DFT results

Formula	Space group	System	experiment	Functional	Remark	Computed band-gap energy [eV]
Rh5Ta3	#65	(010) in-plane biaxial strain of -1.2%	-	mBEEF	-	0.00
Pb3S4Te2Zn3	#156	-	-	HSE06	-	0.64
Ga3TiZr2	#123	-	-	HSE12s	-	0.00
MoRu	R-3m	on the lattice of MoAg	unstrained Mo0.5Ru0.5 (alloy): band gap 0 eV (a metal, no gap)	PBEsol	-	0.00
Al3GaMg2O8	#166	-	-	AM05	-	4.52
AuSn4Sb	R-3m	-	-	HSE06	-	0.00
MnPd3Ti4	#123	-	-	HSE06	-	0.00
LaAg3Sb2	P-3m1	-	-	HSE06	-	0.15
Co2Pd2Pt3	#44	-	-	HSE06	-	0.00
CaBeNH	P3m1	-	-	HSE06	-	2.86
β-F2Kr	#136	1 GPa	-	DD-r2SCANH	-	7.84
Cu4FeSi2S7	C2	-	-	GW (G0W0 from r2SCAN)	not the ground state	1.47
CrNb11	#65	-	-	HSE06	-	0.00
AgAu5Hf4Pd2	#107	I4mm atomic arrangement with 40% mixed pairs	-	HSE06	-	0.00
Sn3Te10V2	#12	-	-	HSEsol	-	0.00
Ag2Ba2O2S2Zn	#139	-	-	M08-HX	-	4.66
Cu2O3Sr	#59	20 GPa	-	PBEsol+DMFT	-	0.69
Al6N5As	R3	-0.5% biaxial strain in the (0001) plane	-	AM05	-	2.24
Pt3SnSb2	Cmcm	-	-	r2SCAN	-	0.00
B2Fe	#191	same cell size and shape as AlB2	-	HSE06	-	0.00
I3Ru	#193	[0001], [1-100] shear strain component = +3%	-	HSE06+D3(BJ)	-	0.00
CuFe2Zr3	#65	(001) in-plane biaxial strain of +2%	-	r2SCAN	-	0.00
AgNbO4Zn	#82	-	-	GLLB-SC	-	4.42
Te8TiV3	#166	ferromagnetic alignment	-	HSE06+D3(BJ)	-	0.00
CScSeY	#186	-	-	PBEsol	-	0.00
B8CrMo	#31	8 GPa	-	SG4	-	0.00
Pb3S7Zn4	#8	-	-	SG4	-	1.18
CS2	Pa-3	-	-	HISS	-	4.43
HgI	#139	-3% biaxial strain in (001), no Poisson relaxation	HgI (I4/mmm): band gap 2.37 eV (at 300 K, by optical absorption, on a single crystal)	HSE06+D3	-	2.22
LiOsSnV	#216	-	-	optB88-vdW	-	0.18
GeO4Ti	#14	-	-	r2SCAN	-	1.95
C3H3N3S3	#2	2 GPa	-	MGGAC	-	2.33